First-principles data

According to PBE0@PBE, TeSe5(100) surface in No. 5 (15.8 Å thick film) has a calculated Eg^dir of 1.656 eV.
According to DFT (PBE), the (11-20) surface of In2AlSb3 in P3m1 (4.5 Å film) has a calculated Eg^dir of 1.450 eV.
According to DFT (PBE), the (010) surface of CdHg2ZnS4 in Cm (8.2 Å film) has a calculated Eg^dir of 1.234 eV.
At the HSE06@PBE level, a sheet of epsilon-InSe in P-6m2 (3 layers) shows a calculated Eg^dir of 1.433 eV. When InSe (P-6m2) is measured, the optical gap is 1.9 eV (film, 2 layers, 300 K, photoluminescence).
According to r2SCAN+rVV10, an ultrathin sheet of 1T-SnSe2 in No. 164 (5 monolayers) has a calculated Eg^dir of 1.105 eV. As measured, bulk SnSe2 (CdI2 type, P-3m1) has a smallest direct gap of 1.62 eV (single crystal, 300 K, forbidden direct transitions, optical absorption edge).
At the r2SCAN+D3(BJ) level, 2H-PbI2 in No. 164 shows a calculated Eg^dir of 2.648 eV. In experiments on it, the band gap is 2.6 eV (300 K).
According to DFT (LDA), cubic Rb2SnBr6 has a calculated Eg^dir of 0.512 eV.
According to DFT (r2SCAN), RbBa2PCl2(11-20) surface in No. 187 (8.9 Å thick film) has a calculated Eg^dir of 1.268 eV.